DFT results

Calculations on LaTe$_{2}$ (lanthanum ditelluride) in No. 129 (spin-restricted) with r²SCAN+rVV10 yield a mean atomic volume of 31.8 Å³/atom. Experiment gives LaTe2 (P4/nmm) a volume of 31.74 Å³/atom (diffraction).